Calculated properties

Compound & Symmetry & Case & Functional & Remark & Theoretical band gap [eV] & observed \\
\hline
tetragonal YC2 & I4/mmm & uniaxially strained by -1% along [110] & PBEsol+SOC & - & 0.0 & unstrained YC2 (CaC2 type (C11a), body-centred tetragonal, I4/mmm): band gap = 0 eV (a metal, no gap) \\
NaYO2 & I41/amd & - & HSE06 & - & 6.0 & - \\
layered LiCrO2 & R-3m & spins ferromagnetic & PBEsol+U & - & 2.9 & - \\
Tl2ZnF4 & I4/mmm & - & HSE06 & - & 4.9 & - \\
FrK2AgAu2Sb2 & C2/m & - & r²SCAN0 & - & 2.1 & - \\
ordered Pb2Cu2Te0.5S0.5Se2 & P-1 & - & B3LYP & doubtful & 0.9 & - \\
Y3Pd2In3 & P-62m & (0001) biaxial strain, ε = -1.6% & HSE06 & - & 0.0 & - \\
CuSnS3 & P21/m & - & r²SCAN+rVV10 & - & 0.0 & - \\
ZrSn2S6 & P-3m1 & constrained to the ZrSn2Se6 lattice & rev-vdW-DF2 & - & 1.0 & - \\
ordered GaTe0.5S0.5 & R3m & uniaxially strained by -2% along [1-100] & evGW0@r²SCAN & - & 1.7 & - \\
BiAs2PSe2Te4 & Pm & - & B3LYP & doubtful & 0.8 & - \\
W2VSnS8 & Imm2 & -2.25% biaxial strain in the (010) plane & LDA & - & 0.0 & - \\
BaS & P63/mmc & [0001], [11-20] shear strain component = +6.75% & PBEsol & - & 1.8 & unstrained BaS (rock salt, Fm-3m): band gap = 3.8 eV \\
Mn6Co7 & R-3m & - & PBEsol+DMFT & - & 0.0 & - \\
HfZr3Si8 & P-1 & - & HSE12 & - & 0.0 & - \\
chalcopyrite CuInTe2 & - & - & LDA & doubtful: the gap is so narrow that the bands may be crossed or inverted & 0.1 & band gap = 0.95 eV \\
AuCu & Pm-3m & +1.2% biaxial strain in the (001) plane & HSE06 & - & 0.0 & - \\
Pb5Bi2O2 & P4/mmm & - & r²SCAN & - & 0.0 & - \\
ordered In0.5Al0.5Sb & P3m1 & - & GW (G₀W₀@HSE06) & - & 1.4 & - \\
InAl4NAs4 & Imm2 & - & mBEEF & - & 0.7 & - \\
NiAs-type NbS & - & pressure: 2.5 GPa & HSE12s & - & 0.0 & - \\
Ta3SBr7 & Cm & uniaxially strained by +3% along [010] & HSE06+D3(BJ) & - & 1.6 & - \\
MoSeTe & C2/m & - & vdW-DF3-opt1 & - & 0.0 & - \\
tetragonal BaMoO4 & - & uniaxially strained by +1.5% along [100] & r²SCAN & - & 4.4 & unstrained BaMoO4 (scheelite, I41/a): optical gap = 4.47 eV (powder, ball-milled 30 min at 850 rpm, crystallite size 27 nm, UV-Vis absorption) \\
LaYAl2O6 & Imm2 & - & LDA & - & 4.1 & - \\
In2GaPBi2 & I-4m2 & +2.4% shear strain between [001] and [110] & r²SCAN & - & 0.0 & - \\
AuHSe & P-1 & - & BEEF-vdW & - & 0.0 & - \\
C12H16NiO2Se8 & P-1 & - & HSE06+D3(BJ) & doubtful: it relaxed to a cell whose proportions differ from the given one's by over 8% & 0.9 & - \\
Ba3In2O6 & I4/mmm & -1.6% biaxial strain in the (001) plane & HSE06 & - & 2.2 & unstrained Ba3In2O6 (tetragonal, I4/mmm): band gap = 2.8 eV (powder) \\
ordered Cd0.25Hg0.25Zn0.5Te & Pm & (001) biaxial strain, ε = -2.4% & HSE06 & - & 1.3 & - \\
NbPtSe2Te2 & P-3m1 & - & PBEsol+SOC & - & 0.0 & - \\
ordered Cd0.8Mg0.2O & R3m & pressure: 8 GPa & SOGGA & - & 0.0 & - \\